First-principles data

Task: estimate the r²SCAN result for lithium arsenate (I-42m, #121).
Answer: effective mass of electrons 0.58 m0

Task: estimate the MS0 result for Se6 Sn2 Te1 (P-31m, #162).
Answer: theoretical bandgap 0.52 eV

Q: What does GGA-PBEsol give for aluminum antimonate (P2/c, #13) (lattice fixed to that of AlVO4)?
A: The ε_s is 10.8.
Measurements on unstrained AlSbO4 (P42/mnm) find a static permittivity of 6.3 (ceramic, at 4 GHz).

Q: What does HSE give for PrNiB2 (Amm2) (on the lattice of PrNiC2)?
A: The DOS within ~0.2 eV of E_F is 0.376 states/eV per atom, the DOS spin polarization near E_F is 16.83 % and the largest on-site spin moment is 1.993 Bohr magnetons.

Q: What does GGA-PBEsol give for ordered In0.2Ga0.8P (R3m, #160) (uniaxial strain ∥ [0001]: +2%)?
A: The theoretical direct band gap is 0.940 eV.

Task: estimate the RPA@r2SCAN result for RbAlSi (P-6m2).
Answer: ΔE_f -0.10 eV/atom

Q: What does r²SCAN give for Cu2In intermetallic (Cmcm, #63) (external pressure of 2 GPa)?
A: The cell length a is 8.728 Å, the lattice parameter b is 4.681 Å, the unit-cell edge length c is 4.307 Å, the ρ_calc is 9.132 g/cm³, the mean nearest-neighbour distance is 2.572 Å and the smallest first-neighbour distance of indium is 2.680 Å.

Q: What does SCAN give for KRb3Mg4Bi4 intermetallic (I4mm, #107)?
A: The effective mass of electrons is 0.07 m0.

Task: estimate the GGA-PBEsol result for NiPd intermetallic (R-3m, #166).
Answer: lowest ω_opt(Γ) (< 0 if imaginary) 75.77 cm^-1

Q: What does GGA-PBEsol give for ordered Ga0.5Al0.5Sb (P21/m, #11)?
A: The ΔE_f is -0.01 eV/atom.

Q: What does MACE-MPA-0 (machine-learned potential) give for SrMgLa2 intermetallic (Fm-3m, #225)?
A: The lowest ω_opt(Γ) (< 0 if imaginary) is 77.45 cm^-1.

Task: estimate the HSE result for BaCd2 intermetallic (Fd-3m, #227) (lattice fixed to that of BaIn2).
Answer: DOS within ~0.2 eV of E_F 0.814 states/eV per atom

Q: What does LAK give for Cs4BeBi2 (R-3m) (remark: doubtful: it includes the strain energy of another functional's geometry)?
A: The ΔE_f is -0.35 eV/atom.

Task: estimate the r²SCAN result for zinc blende aluminum phosphide (under biaxial strain of +1% in the (110) plane, other dimensions fixed).
Answer: mean nearest-neighbour distance 2.382 Å, smallest first-neighbour distance of aluminum 2.382 Å and longest Al–neighbour distance in the first coordination sphere 2.389 Å

Q: What does r²SCAN give for hafnium oxide (Pa-3, #205)?
A: The mean atomic volume is 11.4 Å^3/atom.
As measured, HfO2 (P21/c) has a volume of 11.53 Å³/atom (diffraction).

Task: estimate the DFT-LDA result for silver indium telluride (R-3m, #166).
Answer: average Fermi velocity 6.879 10⁵ m/s

Q: What does DFT-LDA give for O9 Se4 (R-3, #148) (ε_biax = -3% in the (0001) plane)?
A: The theoretical direct band gap is 1.852 eV.

Task: estimate the GGA-PBEsol result for Ac1 Al1 Li2 S1 Se2 Te1 (P1, #1) (remark: doubtful).
Answer: effective mass of electrons 0.56 m0

Q: What does GGA-PBEsol give for NbWTiC3 (Cm)?
A: The mean atomic volume is 10.7 Å^3/atom.

Task: estimate the DFT-LDA result for alpha′-Ag3In (+3.6% shear deformation between [110] and [001]) (remark: without LO-TO splitting).
Answer: highest phonon wavenumber at q = 0 (without LO–TO splitting) 169 cm^-1

Task: estimate the GGA-PBEsol result for CoNi2RhAl4 intermetallic (Pmmm, #47).
Answer: Debye temperature (elastic) 513.7 K

Task: estimate the MS1 result for Al2 B2 Ga1 N5 (Cm, #8).
Answer: theoretical bandgap 3.54 eV

Task: estimate the r²SCAN result for RbCu2VS4 (Ama2) (+4.5% shear strain between [100] and [010]) (remark: without LO-TO splitting).
Answer: highest phonon wavenumber at q = 0 (without LO–TO splitting) 484 cm^-1

Task: estimate the PET-OMat-S+D3(BJ) (machine-learned potential) result for AgZn2InSe4 (silver zinc indium selenide) (I-42m, #121) (under biaxial strain of -4.5% in the (001) plane, other dimensions fixed).
Answer: strain energy per atom 42.32 meV per atom and ⟨σ_∥⟩ (tension positive) -6.660 GPa